Computed values

cobalt rhodium germanide (CoRhGe2) (C2/m)
functional: r2SCAN meta-GGA
shear modulus: 91 GPa
Young's modulus: 230 GPa

strontium tantalum oxide (SrTa2O6) (P-31m)
functional: HSE06 hybrid DFT
theoretical least direct gap: 6.06 eV
theoretical band gap with spin-orbit coupling: 6.01 eV
expt.: SrTa2O6 (orthorhombic, Pnma): band gap 4.4 eV

praseodymium vanadium oxide (Pr3VO7) (P63), Ca_Pr defect
functional: derived from HSE06, and from the study of a defect (r²SCAN, against HSE06's band edges, with one trapped carrier's self-interaction removed)
remark: 4f levels left out
distance of the dopant's acceptor level from the nearer band edge: 1.04 eV

potassium copper zirconium selenide (KCuZrSe3) (Cmcm)
functional: DFT (PBEsol)
volume: 23.5 Å³/atom

hafnium titanium nitride (HfTi4N) (C2/c), neutral v_N defect
functional: r2SCAN meta-GGA
change of the net moment by a vacancy: 0.00 μB

tantalum molybdenum nitride (TaMo5N9) (Cm)
functional: r2SCAN meta-GGA
formation energy: -0.68 eV/atom

Ce3ThO8 (Pm-3m)
functional: r2SCAN meta-GGA
shear modulus: 80 GPa
Young's modulus: 211 GPa

Ge30MgTcTe32 (Cm)
functional: r²SCAN+rVV10
net magnetic moment: 0.00 μB/atom

copper selenide (Cu7Se4) (I41)
functional: r2SCAN meta-GGA
formation energy: -0.14 eV/atom

NiBeP (F-43m)
functional: r2SCAN meta-GGA
net magnetic moment: 0.00 μB/atom

K4Sb3Te8Y (R-3m)
functional: HSE06 hybrid DFT
theoretical band gap: 1.20 eV

yttrium bismuth telluride (Y5Bi2Te4) (R-3m)
functional: r²SCAN+rVV10
volume: 32.4 Å³/atom

Mg4MnNbN6 (C2)
functional: r2SCAN meta-GGA
volume: 9.9 Å³/atom

Cd14SnTe16 (Cm), (010) surface
functional: r²SCAN+rVV10
surface energy: 0.41 J/m2

FeVO3 (P-1)
functional: r²SCAN+U
net magnetic moment: 0.00 μB/atom
expt.: FeVO3 (phase not stated): saturation moment per atom 0.03 μB (4.2 K, at 11 kG, weak net moment, vibrating coil magnetometer)

BBa3N3 (P4/mmm), neutral v_N defect, in the nitrogen-rich limit
functional: r2SCAN meta-GGA
formation energy: 1.66 eV

AlFO4Sr3 (Pnma)
functional: HSE06 hybrid DFT
theoretical least direct gap: 6.14 eV

strontiofluorite (F2Sr)
functional: r2SCAN meta-GGA
formation energy: -4.25 eV/atom
expt.: formation enthalpy -1214.6 kJ/mol (298 K)

terbium magnesium zirconium oxide (Tb2MgZrO6) (P21/c)
functional: r²SCANh, of the electrons alone, at long wavelengths
refractive index: 1.988
birefringence: 0.058

ZnP2 (P41212)
functional: r²SCAN+rVV10
bulk modulus: 80 GPa
expt.: bulk modulus 62.91 GPa (listed as experimental)

lanthanum bismuth oxide (LaBiO3) (R3c)
functional: r2SCAN meta-GGA
bulk modulus: 45 GPa

ordered In0.75Al0.25As (P-43m)
functional: DD-RSH-CAM with spin-orbit coupling
theoretical band gap: 1.03 eV

potassium titanium tungsten nitride (KTi2W2N5) (R-3m)
functional: r2SCAN meta-GGA
bulk modulus: 241 GPa

Na2SbScTe4 (P2/m)
functional: r²SCAN+rVV10
formation energy: -0.97 eV/atom

calcium rhodium arsenide (CaRh3As2) (C2/m), (40-1) surface plane
functional: r2SCAN meta-GGA
work function: 3.63 eV

CoMoN2 (P63/mmc)
functional: r2SCAN meta-GGA
shear modulus: 134 GPa
Young's modulus: 346 GPa

neodymium thorium ruthenium oxide (Nd7ThRu8O24) (Pm), neutral v_O defect
functional: r2SCAN meta-GGA
remark: 4f moments left out
change of the net moment by a vacancy: 0.00 μB

radium zirconium oxide (RaZrO3) (Pm-3m)
functional: r²SCAN+rVV10
bulk modulus: 165 GPa

(120)-oriented ordered AlSb0.75As0.25 surface (Pmn21)
functional: r²SCAN+rVV10
surface energy: 0.73 J/m2

FHfN (P4/mmm)
functional: r²SCAN+rVV10
theoretical band gap: 0.00 eV

scandium hafnium titanium nitride (ScHf8TiN12) (C2/m), (10-2) surface plane
functional: DFT-LDA
work function: 3.25 eV

strontium silver arsenide (Sr3Ag2As3) (Cmcm)
functional: r2SCAN meta-GGA
net magnetic moment: 0.00 μB/atom